Calculated properties

Compound & Symmetry & Functional & Formation energy per atom [eV atom⁻¹] & observed \\
\hline
KRa2Nb3O10 & Cmc21 & HSE06 & -2.81 & - \\
Sc$_{3}$NiCuSi & #36 & r²SCAN & -0.53 & - \\
Mn2TcF6 & P-31m & r²SCAN+U & -2.46 & - \\
La$_{2}$CuO$_{4}$ & #191 & r²SCAN & -2.57 & - \\
tetragonal Rh$_{2}$CoSb & - & r²SCAN+rVV10 & -0.26 & - \\
Rb$_{3}$LuBr$_{6}$ & #14 & PBE & -1.84 & - \\
Co(OH)$_{3}$ & #8 & r²SCAN+U+rVV10 & -1.13 & Co(OH)3 (phase not stated): formation enthalpy = -171.3 kcal/mol (298 K, precipitated) \\
B2 LuIr & #221 & PBE & -0.89 & formation enthalpy = -171 kJ/mol (298 K, high temperature calorimetry) \\
SiOS & #148 & r²SCAN & -1.82 & - \\
K$_{2}$Sm$_{3}$H$_{3}$S$_{4}$ & #164 & r²SCAN & -1.67 & - \\
microcline (KAlSi$_{3}$O$_{8}$) & - & r²SCAN0 & -3.12 & formation enthalpy = -3970.8 kJ/mol (microcline, 298.15 K) \\
Cu$_{6}$NiS$_{7}$ & #156 & r²SCAN & -0.31 & - \\
BaPtH6 (barium platinum hydride) & R-3m & r²SCAN+rVV10 & -0.55 & - \\
Gd$_{2}$Al & #62 & r²SCAN & -0.30 & - \\
NaF & #65 & r²SCAN & -2.89 & NaF (Fm-3m): formation enthalpy = -575.4 kJ/mol (298 K, NIST-JANAF thermochemical tables) \\
La$_{4}$Fe$_{3}$O$_{12}$ & #2 & r²SCAN+U & -2.71 & - \\
HgAu$_{2}$Se$_{2}$ & #15 & r²SCAN+rVV10 & -0.10 & - \\
CdFe$_{3}$S$_{4}$ & #215 & r²SCAN & -0.54 & - \\
KLuTa$_{2}$O$_{7}$ & #119 & r²SCAN & -3.19 & - \\
LuMo$_{6}$AsS$_{7}$ & #1 & r²SCAN & -0.90 & - \\
TiO2 & Im-3m & PBE & -3.02 & TiO2 (orthorhombic): formation enthalpy = -912 kJ/mol (293 K) \\
BeAl$_{2}$S$_{4}$ & #82 & r²SCAN & -1.24 & - \\
CrWO$_{4}$ & #12 & r²SCAN+rVV10 & -2.40 & - \\
NbSe$_{2}$Br$_{2}$ & #12 & r²SCAN+rVV10 & -0.90 & - \\